DFT results

formula, symmetry, system, theory, remark, result, measured
Mg3BeO4, I-42m, -, PET-OMat-S (machine-learned potential), -, bulk modulus 131 GPa, -
tetragonal tungsten trioxide, P4/nmm, -, GGA-PBE, -, bulk modulus 156 GPa, WO3 (P21/c): bulk modulus 27 GPa
ReMoV2SeS7, -, isolated sheet, GGA-PBE, -, net magnetic moment 0.08 μB/atom, -
spinel tin nitride, Fd-3m, -, PBE0@PBE, -, calculated smallest direct gap 1.867 eV, "band gap 1.55 eV (γ, spinel)"
B2 rhodium aluminide, Pm-3m, -, GGA-PBEsol, -, lattice constant a 2.972 Å; density 8.215 g/cm³; mean distance to the nearest neighbour 2.574 Å; shortest distance from Rh to its first shell of neighbours 2.574 Å; longest distance from Rh to its first shell of neighbours 2.574 Å, "a = 2.986 Å (CsCl type), density 8.1 g/cm³ (X-ray)"
Pb2SbNbO6, Amm2, -, RPBE, -, calculated band gap 1.70 eV, -
ordered In0.125Ga0.625Al0.25N, I-4m2, "under biaxial strain of +1% in the (001) plane, other dimensions fixed", GGA-PBEsol, -, mean distance to the nearest neighbour 1.938 Å; shortest distance from N to its first shell of neighbours 1.894 Å; longest distance from N to its first shell of neighbours 2.101 Å, -
AlYSc2O6, R3, -, PBE0, -, calculated smallest direct gap 7.025 eV, -
Cs2LiInCl6, Fm-3m, -, CHGNet 0.3.0 (machine-learned potential), -, volume 28.5 Å³/atom, Cs2LiInCl6 (R-3m): volume 28.02 Å³/atom (diffraction)
VNb2TaO10, Pm, at 12 GPa, LDA, doubtful, mean electron effective mass 2.09 m_e, -
SnZrPb2O6, P4mm, uniaxial [001] strain of -3.6%, PET-OMAD-S (machine-learned potential), -, volume 13.8 Å³/atom, -
NaPbI3, Pm-3m, -, HSE06@PBE, -, calculated smallest direct gap 1.494 eV, -